Calculated properties

- orthorhombic Cu3 Fe1 Pd4 Pt1 [Fmm2, No. 42]: PBEsol energy of formation -0.1 eV/atom
- monoclinic Al1 Ru2 Sc8 [Cm, No. 8], Zr_Sc (5-fold site), substitution level 1/24: OFR2 density of states within about 0.4 eV of the Fermi level 0.854 states/eV per atom
- (110) monoclinic C2 Ta2 Ti1 surface [C2/c, No. 15], 17.7 Å thick film: r2SCAN density of states within about 0.2 eV of the Fermi level 0.462 states/eV per atom
- (11-20) trigonal Mg6 Pd2 Zn1 surface [P-3m1, No. 164], 6.9 Å thick film: HISS (remark: doubtful: it includes the strain energy of another functional's geometry) surface energy 0.9 J/m2
- tetragonal Be4 Li1 Na3 Sb4 [I4mm, No. 107]: DD-RSH-CAM calculated band gap 1.1 eV
- (100) tetragonal Ga1 N1 Ti3 surface [P4/mbm, No. 127], 11.3 Å thick film: LDA (remark: doubtful: it includes the strain energy of another functional's geometry) surface energy 2.5 J/m2
- La2Cu2P3 [P-1], C substituting for P (8-fold site), 1 in 12: r2SCAN substitution energy 3.3 eV
- trigonal As1 Cu1 Mg1 [P3m1, No. 156]: r2SCAN energy of formation -0.4 eV/atom
- rhombohedral Al9 Ca1 Y2 [R-3m, No. 166]: HSE06 density of states within about 0.4 eV of the Fermi level 0.368 states/eV per atom
- Ni2SiO4 [Fd-3m], Cu substituting for Ni, 1 in 8: HSE06 substitution energy 2.1 eV
- Au2AgCuIn [R3m]: r²SCAN+SOC density of states within about 0.2 eV of the Fermi level 0.291 states/eV per atom
- hexagonal Ga1 Ir3 Y2 [P6_3/mmc, No. 194], Zn_Ga, substitution level 1/6: HSE06 substitution energy 1.0 eV
- triclinic C1 Ge6 Si6 Sn1 [P1, No. 1], V_Si^0 (site 3 of 6), simulation box of 28 atoms: r2SCAN (remark: doubtful: the result may have an error that comes from the set-up or the analysis) mean outward shift of the defect site's first shell of neighbours 0.491 Å
- (10-10) D019 MoIr3 surface, 14.2 Å thick film: PBEsol surface energy 3.3 J/m2
- Ta2Se [P4/nmm]: r²SCAN+D3(BJ) lattice constant a 3.366 Å, lattice constant c 9.913 Å, density 13.03 g/cm³, mean distance to the nearest neighbour 2.720 Å, mean distance from Se to its 5 nearest neighbours 2.701 Å; vs lab value: a = 3.375, c = 9.832 Å
- Hf2VZn [P4/mmm], (110) surface, 6.9 Å film: PBEsol+DMFT largest lasting moment of a d shell in the paramagnet 1.581 μB, largest instantaneous moment of a d shell 2.417 μB, mass enhancement of the quasiparticles 1.928
- cubic perovskite SrFeO3, Rh_Sr, substitution level 1/7: r²SCAN+rVV10 (remark: doubtful: it includes the strain energy of another functional's geometry) substitution energy 7.6 eV
- orthorhombic Al2 Sn1 Zr5 [Fmmm, No. 69]: PBEsol density of states within about 0.4 eV of the Fermi level 1.176 states/eV per atom
- tetragonal AgGaS2, Fe_Ga, substitution level 1/8: r2SCAN lattice constant a 5.738 Å, lattice constant c 10.42 Å, mean distance from the doped site to its 4 nearest neighbours 2.274 Å, change in volume per atom -0.256 %
- orthorhombic Ba2 Ca1 S3 [Immm, No. 71]: r2SCAN (remark: doubtful) mean electron mass 0.44 m_e
- Ge2HfTiO6 [R3m]: TM (remark: doubtful: it includes the strain energy of another functional's geometry) energy of formation -2.4 eV/atom
- (001) orthorhombic ordered Sn0.25Ge0.75 surface [Cmcm, No. 63], 4.2 Å thick hydrogen-passivated film: HSE06 ionization energy 5.2 eV
- W3RuIr2 [P4/mmm], (101) surface, 5.4 Å film: PBEsol work function 4.7 eV
- (11-20) trigonal Co1 Mo2 Ni2 Si4 surface [P-3m1, No. 164], 7.5 Å thick film: PBEsol surface energy 2.1 J/m2
- (101) tetragonal Ga1 Nb4 Sb2 surface [I4/mcm, No. 140], 11.2 Å thick film: HISS density of states within about 0.2 eV of the Fermi level 0.377 states/eV per atom
- CrIrGa2 [Fm-3m], (110) surface, 6.4 Å film: LDA density of states within about 0.2 eV of the Fermi level 0.562 states/eV per atom, spin polarisation near the Fermi level 5.74 %, largest spin moment on one atom 3.139 μB
- Sr2Ti2AsSbOF2 [I4mm], (100) surface, 4.0 Å film: HSE06 ionization energy 3.5 eV
- trigonal S5 Se3 Ta2 W2 [P3m1, No. 156], V_Se^0 (site 3 of 3), simulation box of 36 atoms: r²SCAN+D3(BJ) mean outward shift of the defect site's first shell of neighbours 0.185 Å, largest shift of a host atom 0.513 Å
- cubic perovskite SrGeO3, Ta_Sr, substitution level 1/8: r2SCAN (remark: doubtful: the result may have an error that comes from the set-up or the analysis) mean distance from the doped site to its 12 nearest neighbours 2.530 Å
- (100) orthorhombic Co5 Ta1 surface [Cmmm, No. 65], 3.6 Å thick film: r2SCAN net moment 1.3 μB/atom
- (10-10) hexagonal Ga1 O3 Sc1 surface [P6_3/mmc, No. 194], 11.4 Å thick film: HSE06 electron affinity 3.2 eV
- tetragonal Cr1 Mn1 Ni6 [P4/mmm, No. 123], V_Ni^0 (next to 4 Cr and 8 Ni), simulation box of 32 atoms: r2SCAN mean outward shift of the defect site's first shell of neighbours -0.026 Å, largest shift of a host atom 0.054 Å